According to r2SCAN0, PtI₂Br (space group No. 15) has a theoretical band gap of 1.83 eV.
According to r2SCAN+D3(BJ), SrCl2 (space group P-3m1) has a theoretical band gap of 5.78 eV. Experimentally, SrCl2 (Fm-3m) has a band gap of 7.5 eV (Cl K and L2).
According to DFT-LDA, Li₅SbO₅ (space group No. 12) has a theoretical band gap of 2.79 eV.
According to HSE, Ca₂ZnTe₃ (space group No. 71) has a theoretical band gap of 1.36 eV.
According to HSE, NpSbS (space group No. 129) has a theoretical band gap of 0.00 eV.
At the HSE level, orthorhombic lanthanum orthotantalate (+3% strain along the [100] axis, no transverse cell relaxation) shows a theoretical band gap of 4.66 eV.
According to HSE, silver(I) dicyanamide (space group No. 62) ((001) in-plane biaxial strain of +3%) has a theoretical band gap of 4.95 eV.
According to HISS, Mg₂RuCu (space group No. 123) ((110) in-plane biaxial strain of +2%) has a theoretical band gap of 0.00 eV.
According to r2SCAN+rVV10, Mo₂Ta₂S₅Te₃ (space group No. 156) has a theoretical band gap of 0.00 eV.
According to DFT-LDA, Zr2PdNiCu2In2 (space group P-4m2) has a theoretical band gap of 0.00 eV.
According to MGGAC, NbW3Se5Te3 (space group P3m1) (-3% uniaxial strain along [0001]) has a theoretical band gap of 0.00 eV.
At the HSE level, RuTi₂O₆ (space group No. 149) shows a theoretical band gap of 0.00 eV.
According to HSE, Ta6Pt7 (space group R-3m) has a theoretical band gap of 0.00 eV.
At the DD-RSH-CAM level, rhombohedral tetraaluminium tricarbide ([0001], [112̄0] shear strain component = +2.25%) shows a theoretical band gap of 2.26 eV. In experiments on unstrained Al4C3 (R-3m), the band gap is 2.3 eV (single crystal, optical absorption).
At the HSE level, Cu₃AsS₂Se₂ (space group No. 42) ((100) in-plane biaxial strain of +2.4%) shows a theoretical band gap of 0.00 eV.
According to GGA-PBEsol, La₃BiSe₂ (space group No. 164) (+1.5% (0001) biaxial strain, out-of-plane dimension fixed) has a theoretical band gap of 0.00 eV.
At the r2SCAN+D3(BJ)+SOC level, Rb₂LaSbTe₃S (space group No. 6) shows a theoretical band gap of 1.48 eV.
At the TASK level, C₂H₈N₆NiS₂ (space group No. 14) (at p = 1 GPa) shows a theoretical band gap of 1.91 eV.
At the vdW-DF3-opt1 level, Sc4RhAu2Ga (space group R-3m) (at 6 GPa) shows a theoretical band gap of 0.00 eV.
At the GGA-PBEsol level, Al13C2 (space group R-3m) shows a theoretical band gap of 0.00 eV.
At the MS1 level, Ti₂W₂C₃ (space group No. 166) shows a theoretical band gap of 0.00 eV.
According to GGA-PBEsol, Cr4BC (space group I422) (+1.6% biaxial strain in the (001) plane, other dimensions held) has a theoretical band gap of 0.00 eV.
According to r²SCAN, Pb4PBiS (space group I4mm) (at 1 GPa) has a theoretical band gap of 0.00 eV.
According to HSE12s, In₂Ga₂Sb₃As (space group No. 160) has a theoretical band gap of 0.00 eV.